Compound & Space group & System & Functional & Remark & Result & observed \\
\hline
orthorhombic Mg₂LaZnHg & Cmcm & - & DFT-r2SCAN & - & E_f -0.34 eV atom⁻¹ & - \\
cubic Ta₂CrCu & Fm-3m & - & DFT-HSE06 & - & bulk modulus K 217 GPa & - \\
tetragonal ordered NaCl₀.₅Br₀.₅ & P-4m2 & - & DFT-HSE06 & - & unit-cell edge length a 4.536 Å; unit cell dimension c 6.359 Å; density 2.048 g/cm^3; mean NN distance 2.740 Å; avg. distance from Na to its 4 NNs 2.771 Å & - \\
rhombohedral KNbO3 & R3m & - & HSE12 & - & lowest optical-branch frequency at the BZ center (negative for an imaginary mode) 186.9 cm^-1 & - \\
Cu2ZnBr4 & P-42m & at 3 GPa & DFT-r2SCAN & without LO-TO splitting & highest phonon wavenumber at q = 0 (without LO–TO splitting) 224 cm^-1 & - \\
rhombohedral In₂Ga₃Al₂P₇ & R3m & - & DFT-r2SCAN & without LO-TO splitting & highest phonon wavenumber at q = 0 (without LO–TO splitting) 461 cm^-1 & - \\
trigonal LaPtAsO₆ & P312 & lattice fixed to that of LaPtSbO₆ & G0W0+BSE & doubtful & binding energy of the first direct exciton 1.451 eV; RI at 589 nm (incl. excitons) 2.148 & - \\
rhombohedral PdCu₂Sn₄ & R-3m & - & DFT-r2SCAN & without LO-TO splitting & highest phonon wavenumber at q = 0 (without LO–TO splitting) 192 cm^-1 & - \\
HgPt3Al8 & Pm-3m & - & DFT-r2SCAN & doubtful & electronic density of states near the Fermi level (within about 0.4 eV) 0.386 states/eV per atom & - \\
YAgNiGe2 & I-4m2 & - & DFT-PBEsol & - & cell volume per atom 17.3 Å³/atom & - \\
AuOCl & P-1 & - & HSE06+D3(BJ) & - & E_f 0.11 eV atom⁻¹ & - \\
triclinic La₄Al₃GaO₁₂ & P-1 & - & DFT-PBEsol & - & cell volume per atom 11.0 Å³/atom & - \\
orthorhombic Zn₂ScNO₂ & Cmc2₁ & - & PBE0 & without LO-TO splitting & highest phonon wavenumber at q = 0 (without LO–TO splitting) 620 cm^-1 & - \\
In6P3NSb2 & P3m1 & - & PET-OMat-S (machine-learned potential) & - & C44 20.58 GPa; ν (Hill average) 0.319; empirical Vickers hardness estimate 3.036 GPa; vL (polycrystal) 3.812 km/s; transverse acoustic velocity vT in polycrystalline form 1.967 km/s; elastic-constant Debye temperature TD 216.8 K & - \\
Al2Ga2As3Sb & Amm2 & - & DFT-HSE06 & - & calculated Eg 1.11 eV & - \\
BaAg2TiF8 & P2/m & at 4 GPa & optB88-vdW & - & cell volume per atom 14.7 Å³/atom & - \\
tetragonal RhPb₂ & I4/mcm & - & DFT-HSE06 & - & cell volume per atom 21.8 Å³/atom & volume = 21.64 Å³/atom (diffraction) \\
tetragonal GaAl₂N₃ & I-4m2 & at a pressure of 6 GPa & DFT-HSE06 & - & calculated Eg 4.50 eV & GaAl2N3 (alloy, P63mc): band gap = 4.87 eV (film, optical transmittance and reflectance) \\
tetragonal In₂Te₃ & I4₁md & - & DFT-r2SCAN & - & cell volume per atom 42.4 Å³/atom & In2Te3 (F-43m): volume = 35.18 Å³/atom (diffraction) \\
Sc2STeSe & P2/m & - & rVV10 & - & bulk modulus K 36 GPa & - \\
zircon-type BiVO₄ & - & - & vdW-DF2 & doubtful: it includes the strain energy of another functional's geometry & E_f -2.29 eV atom⁻¹ & - \\
rhombohedral MgZnSSe & R3m & at a pressure of 1.5 GPa & HISS & - & calculated Eg 3.27 eV & - \\
tetragonal Cs₅AuO₂Se & P4/mmm & - & LAK & - & CBM effective mass 1.00 mₑ & - \\
HfZrVNi & P4mm & - & DFT-r2SCAN & - & calculated Eg 0.00 eV & - \\
SrYPb4 & I-4m2 & - & MS-B86bl & - & electronic density of states near the Fermi level (within about 0.2 eV) 0.563 states/eV per atom & - \\
tetragonal CoNiGa₂ & P4/mmm & - & OFR2 & - & electronic density of states near the Fermi level (within about 0.2 eV) 0.372 states/eV per atom; mean Fermi speed 5.665 10⁵ m/s; spin polarization P close to the Fermi level 3.07 %; maximum atom-resolved spin moment 0.847 μ_B & - \\
MnFeAl & P4/nmm & - & DFT-PBEsol & - & transverse acoustic velocity vT in polycrystalline form 4.096 km/s; elastic-constant Debye temperature TD 601.0 K & - \\
tetragonal BSi₂Bi & I-42d & - & SevenNet-0 (machine-learned potential) & - & cell volume per atom 20.3 Å³/atom & - \\
tetragonal Cu₂CdSiSe₄ & I-42m & - & DFT-HSE06 & - & calculated Eg 1.53 eV & - \\
orthorhombic AuAlSeTe & I2₁2₁2₁ & - & DFT-r2SCAN & - & cell volume per atom 27.3 Å³/atom & - \\
trigonal BaOsAsO₆ & P312 & - & PBEsol+SOC & not the ground state & electronic density of states near the Fermi level (within about 0.2 eV) 0.309 states/eV per atom; maximum atom-resolved spin moment 1.283 μ_B; maximum magnitude of the site-projected orbital moment 0.250 μ_B & - \\
orthorhombic Cd₂SnS₃ & Immm & - & PET-MAD-S 1.6 (machine-learned potential) & - & elastic-constant Debye temperature TD 271.2 K & - \\